DFT results

At the r2SCAN level, orthorhombic Ti2N2O [Cmc21] shows a calculated E_g of 2.4 eV.
At the PBE0@PBE level, AgInW2O8 [P2/c] shows a calculated E_g of 4.7 eV. Experimentally, AgInW2O8 (P2/c) has a band gap of 3.12 eV (nanostructure, UV-vis diffuse reflectance).